First-principles data

| compound | space group | case | theory | remark | result | measured |
|---|---|---|---|---|---|---|
| TaBiO4 | I41/amd, #141 | - | DFT (PBEsol) | - | calculated smallest direct gap 3.307 eV | TaBiO4 (P-1): band gap 3.06 eV (powder, UV-vis diffuse reflectance) |
| Fe5SiAs | P4/mmm, #123 | (001) in-plane biaxial strain of -2% | PBEsol+DMFT | - | calculated band gap 0.00 eV | - |
| In3Al3Fe4Mn2 | I4/mmm, #139 | - | r2SCAN meta-GGA | doubtful: two programs disagree under PBEsol | lattice constant a 3.934 Å; lattice constant c 23.52 Å; mean distance to the nearest neighbour 2.758 Å | - |
| InCu5 | C2/m, #12 | (001) in-plane biaxial strain of +3% | r2SCAN meta-GGA | - | lowest optical phonon at the zone centre (negative if imaginary) 65.83 cm⁻¹ | - |